Simulation summary

crystal; symmetry; system; experiment; theory; remark; result
tetragonal SbSO; I4/mmm; -; -; SOGGA; -; near-Fermi-level density of states (DOS, window half-width ≈ 0.4 eV) 0.117 states/eV per atom
monoclinic CuBi3O6; P2/m; -; -; r2SCAN; -; V/N 14.6 Å³/atom
orthorhombic Cs2Ag2HfS4; C222; -; -; EV93; -; CBM effective mass 0.42 m_e
hexagonal BaSi2 (barium silicide); P6/mmm; under biaxial strain of -1% in the (11-20) plane; unstrained BaSi2 (Pnma): band gap 1.24 eV (diffuse reflectance); HSE06; -; computed electronic band gap 0.00 eV
rhombohedral K7TaO6; R3; -; -; MACE-MPA-0+D3(BJ) (machine-learned potential); -; formation enthalpy -1.84 eV atom⁻¹
cubic NdIr2; Fd-3m; -; -; rMS-RPBEl; -; "near-Fermi-level density of states (DOS, window half-width ≈ 0.2 eV) 1.786 states/eV per atom; spin polarization around the Fermi energy 73.83 %; largest on-site spin moment 2.933 Bohr magnetons"
rhombohedral La3Au3SbP2H3; R3; -; -; HSE06; -; maximum phonon frequency at Γ (simulation cell) 1244 cm⁻¹
cubic SnY3C; Pm-3m; -; -; LDA; -; computed electronic band gap 0.00 eV
D022 VAl3; I4/mmm; +0.5% biaxial strain in the (110) plane; -; LDA; -; "near-Fermi-level density of states (DOS, window half-width ≈ 0.2 eV) 0.245 states/eV per atom; average Fermi velocity 2.054 10⁵ m/s; strain energy per atom 0.744 meV/atom; ⟨σ_∥⟩ (tension positive) 1.700 GPa"
CsLiSnBr6; P312; -; -; r²SCAN+D3(BJ); -; formation enthalpy -1.46 eV atom⁻¹
NaSbSe2; R-3m; -0.75% biaxial strain in the (11-20) plane; -; r2SCAN; without LO-TO splitting; highest phonon wavenumber at q = 0 (without LO–TO splitting) 194 cm⁻¹
tetragonal MgMo2Si2; P4/mbm; -; -; BLYP; -; formation enthalpy -0.17 eV atom⁻¹
monoclinic MoGeO2; C2/m; under biaxial strain of -1% in the (010) plane; -; PBEsol; -; computed electronic band gap 0.00 eV
monoclinic In4B2N4AsP; Cm; -; -; PBEsol; -; formation enthalpy -0.13 eV atom⁻¹
triclinic NaLa2TaS2O4; P1; -; -; r2SCAN; -; formation enthalpy -2.85 eV atom⁻¹
monoclinic LiCdInSe3; Cm; under biaxial strain of +2.4% in the (001) plane; -; r2SCAN; -; "longest Se–X distance (X = first-shell neighbor) 2.706 Å; ε_⊥ (normal to the (001) plane) -2.730 %"
rhombohedral Mg2Pd3Si; R-3m; -; -; r2SCAN; -; near-Fermi-level density of states (DOS, window half-width ≈ 0.2 eV) 0.190 states/eV per atom
IrSiSe; P21/c; -; -; GAM; -; direction-averaged hole mass m_h (harmonic mean) 0.323 m_e
rhombohedral Ga4As3Sb; R3m; -; -; LDA; -; V/N 23.6 Å³/atom
tetragonal Si7C; I-42m; at 2.5 GPa; -; PBEsol; without LO-TO splitting; highest phonon wavenumber at q = 0 (without LO–TO splitting) 720 cm⁻¹
rhombohedral Be2Zn3SSe4; R3m; -; -; PBEsol; -; formation enthalpy -0.72 eV atom⁻¹
tetragonal BaYSe2F; P4/mmm; under biaxial strain of -1% in the (001) plane; -; HSE06; -; computed electronic band gap 2.37 eV
BaSiS3; C2/m; -; -; MACE-MPA-0 (machine-learned potential); -; formation enthalpy -1.33 eV atom⁻¹
Cd2SeTe; I-42d; at 0.5 GPa; -; PBEsol; -; softest optical mode frequency at q = 0 (negative if unstable) 35.56 cm⁻¹
Cd3PbSe4; R3m; -; -; optB88-vdW; -; CBM effective mass 0.19 m_e
cubic CoSn2 (cobalt distannide); Fm-3m; -; -; HSE06; -; "near-Fermi-level density of states (DOS, window half-width ≈ 0.2 eV) 0.411 states/eV per atom; average Fermi velocity 7.996 10⁵ m/s"
1T-palladium ditelluride; -; -; volume 23.90 Å³/atom (113 K, diffraction); vdW-DF2; -; V/N 29.9 Å³/atom
monoclinic YIn2ScN4; Pm; in the YIn2GaN4 lattice; -; HSE06; -; softest optical mode frequency at q = 0 (negative if unstable) 83.73 cm⁻¹
orthorhombic GaAl2BP4; Amm2; -; -; WC; -; formation enthalpy -0.32 eV atom⁻¹
tetragonal MgAgP; P4/nmm; -; -; PBEsol; -; "elastic constant C44 39.41 GPa; VRH Poisson's ratio 0.319; aggregate compressional wave velocity V_P 5.117 km s⁻¹; v_t (polycrystal) 2.640 km s⁻¹; elastic-constant Debye temperature T_D 340.5 K"
Ga4P2AsSb; P3m1; -; -; PET-OMat-S (machine-learned potential); -; formation enthalpy -0.27 eV atom⁻¹
tetragonal Y2PdAg; P4/mmm; -; -; HSE03; -; computed electronic band gap 0.00 eV